{"formula": "Pb3Ti2SnO9", "sg": "Cm", "xc": "r²SCAN", "atomic volume [Å3/atom]": 13}
{"formula": "monoclinic NiPS₃", "sg": "#12", "case": "biaxially strained by +1.5% in the (001) plane, cell otherwise fixed", "xc": "LDA", "largest atomic spin magnetic moment [μ_B]": 1.047, "observed": "unstrained NiPS3 (monoclinic layered honeycomb, C2/m): ordered moment 1.05 μB (for Ni, quoted from earlier experiment)"}